Calculated properties

orthorhombic Bi2SbAu3F18 (Immm)
functional: PET-MAD-S 1.6 (machine-learned potential)
max. Γ phonon freq. (computed cell): 686.3 cm-1

orthorhombic Ru3NiAl6 (010) (Amm2), t_film = 4.3 Å
functional: DFT (LDA)
remark: doubtful: the smearing may have much effect on the result
E_vac − EF: 4.75 eV

Hf2Ge (I4/mcm), Fe substituting for Ge, 1 in 8
functional: DFT-r2SCAN
near-Fermi-level density of states (DOS, window half-width ≈ 0.4 eV): 0.711 states/eV per atom

trigonal Y3CuAl3Si2 (P31m), Cd incorporated on the Al sublattice, substituted fraction x = 1/9
functional: PET-OMat-S (machine-learned potential)
substitution energy E_sub: 0.41 eV

Ni2AuCu (P4mm), (110) surface, 5.7 Å film
functional: DFT-r2SCAN
remark: doubtful: it includes the strain energy of another functional's geometry
surface formation energy: 1.65 J/m^2

monoclinic HfSeTe (Cm), freestanding sheet, 1-layer
functional: DFT-r2SCAN
conduction band minimum below the vacuum level: 4.81 eV

Zr5IrGa2 (I4/mmm)
functional: r2SCAN+rVV10
near-Fermi-level density of states (DOS, window half-width ≈ 0.4 eV): 0.802 states/eV per atom

Hf2PtSe4Te2, neutral missing Te atom (next to 3 Hf) in a sheet, supercell of 27 atoms
functional: DFT-r2SCAN
remark: doubtful
conduction band minimum below the vacuum level: 4.77 eV

tetragonal Ba2BiNbO6 (I4/m), Ti incorporated on the Nb sublattice, substituted fraction x = 1/4
functional: AM05
calculated largest spacing between adjacent energy levels near the Fermi level: 2.035 eV
calculated energy of the lowest unoccupied state relative to the highest occupied state: 0.000 eV
experiment: Ba2BiNbO6 (double perovskite, R-3): band gap 2.8 eV (film, 300 K, UV-vis-NIR absorption)

rhombohedral Sc4Pt3Ag (R-3m), Ti incorporated on the Sc sublattice (8-fold site), substituted fraction x = 1/16
functional: DFT-r2SCAN
near-Fermi-level density of states (DOS, window half-width ≈ 0.4 eV): 0.652 states/eV per atom

rhombohedral Sc4CoPd2Zn (10-10) (R-3m), t_film = 4.0 Å
functional: AM05
remark: doubtful: it includes the strain energy of another functional's geometry
surface formation energy: 1.68 J/m^2

NiInSn (F-43m)
functional: TM
near-Fermi-level density of states (DOS, window half-width ≈ 0.4 eV): 0.399 states/eV per atom

Ruddlesden-Popper Ba2ZrO4 (100) (I4/mmm), t_film = 6.3 Å
functional: DFT-HSE06
average nearest-neighbor distance: 2.228 Å
height difference between the highest and lowest nuclei in the film: 4.266 Å
shortest interatomic distance d_min: 2.002 Å

YRu2Zn2C (P4/mmm), neutral Zn interstitial, 24-atom cell, from the pure elements
functional: DFT-PBEsol
formation enthalpy: 2.39 eV

HfFePtAl (F-43m), (110) surface, 6.6 Å film
functional: DFT-r2SCAN
E_vac − EF: 4.44 eV

triclinic KH4MnO2Cl3 (P-1), neutral He at an interstitial site, supercell of 44 atoms
functional: DFT-r2SCAN
largest atomic shift in the host crystal: 0.386 Å

ScSiGeTaO8 (I-4m2)
functional: DFT-PBEsol
remark: doubtful
average distance from Ge to its 4 nearest neighbors: 1.736 Å

AgRu (R-3m), (11-20) surface, 6.8 Å film
functional: DFT (LDA)
near-Fermi-level density of states (DOS, window half-width ≈ 0.2 eV): 1.246 states/eV per atom

cubic K3ReH6 (Fm-3m)
functional: optB88-vdW
largest on-site spin moment: 1.761 Bohr magnetons

BaYCo4P4 (P4/mmm), (101) surface, 3.5 Å film
functional: HISS
remark: doubtful
magnetic moment: 0.50 μB/atom

tetragonal Zr2FeSi2 (P4/mbm)
functional: PET-OMat-S (machine-learned potential)
lowest ω_opt(Γ) (< 0 if imaginary): 66.11 cm-1

hexagonal LiSrP (11-20) (P63/mmc), t_film = 8.7 Å
functional: DFT-HSE06
surface formation energy: 0.90 J/m^2

In4Al3P7 (R3m), neutral Al interstitial, 42-atom cell, from the pure elements
functional: DFT-r2SCAN
formation enthalpy: 3.52 eV

tetragonal Nb4W5 (100) (I4/mmm), t_film = 4.8 Å
functional: DFT (LDA)
near-Fermi-level density of states (DOS, window half-width ≈ 0.2 eV): 1.397 states/eV per atom

orthorhombic Ag6SnSb (Pmm2)
functional: PET-OMat-S (machine-learned potential)
volume: 19.6 Å³ per atom

tetragonal TaRh2Al (100) (I4/mmm), t_film = 10.1 Å
functional: DFT-r2SCAN
surface formation energy: 2.50 J/m^2

monoclinic Y2PtGa2 (010) (C2/m), t_film = 4.3 Å
functional: DFT-HSE06
E_vac − EF: 3.49 eV

tetragonal MgRh4Ge6 (I-42m)
functional: PET-OMAD-S (machine-learned potential)
ΔEf: -0.49 eV atom⁻¹

monoclinic Hf5Nb3CN7 (Pm), neutral missing Nb atom (site 2 of 3), supercell of 32 atoms
functional: HSEsol
near-Fermi-level density of states (DOS, window half-width ≈ 0.4 eV): 0.224 states/eV per atom

tetragonal Cu3In (I4/mmm), Au incorporated on the Cu sublattice (site 2 of 2), substituted fraction x = 1/24
functional: HSEsol
near-Fermi-level density of states (DOS, window half-width ≈ 0.4 eV): 0.220 states/eV per atom

monoclinic Ni2AuCu8 (001) (C2/m), t_film = 16.5 Å
functional: DFT-HSE06
calculated band gap: 0.00 eV

monoclinic W5Mo7 (P2/m), neutral missing Mo atom (site 2 of 4), supercell of 24 atoms
functional: DFT-r2SCAN
average outward relaxation of the first-neighbor shell around the defect: -0.018 Å
largest atomic shift in the host crystal: 0.039 Å